* FrPdS2 (Cmcm): PBEsol cell volume per atom 36.3 Å³ per atom
* Li₄SrP₂ (R-3m, no. 166): PET-OMat-S (machine-learned potential) cell volume per atom 17.8 Å³ per atom
* ScS (P-6m2, no. 187): r2SCAN cell volume per atom 18.1 Å³ per atom [expt.: ScS (Fm-3m): volume = 17.23 Å³/atom (diffraction)]
* HfNb₃N₄ (I4/mmm, no. 139): BEEF-vdW cell volume per atom 11.1 Å³ per atom
* MgAg2Al2 (C2/m), at 4.5 GPa: SCAN+rVV10 cell volume per atom 16.3 Å³ per atom
* Ag2N2C2SO (Pm): MACE-MPA-0+D3(BJ) (machine-learned potential) (remark: doubtful: it relaxed to a cell whose proportions differ from the given one's by over 8%) cell volume per atom 16.9 Å³ per atom
* half-Heusler HfPdSn, 0.5 GPa: r2SCAN cell volume per atom 20.9 Å³ per atom [expt.: HfPdSn (F-43m) at ambient pressure: volume = 20.83 Å³/atom (diffraction)]
* MgHfO₃ (R32, no. 155): r2SCAN cell volume per atom 12.0 Å³ per atom
* B7P2As3Sb2 (R3m): GFN1-xTB (tight binding) cell volume per atom 13.7 Å³ per atom
* BaSr₂HfSn₂O₉ (P3m1, no. 156): HSE06 cell volume per atom 13.8 Å³ per atom
* Mg2Ge3O8 (C2/m): PBEsol cell volume per atom 10.4 Å³ per atom
* ScAgSeTe (R-3m, no. 166), 1 GPa: r2SCAN+SOC cell volume per atom 24.5 Å³ per atom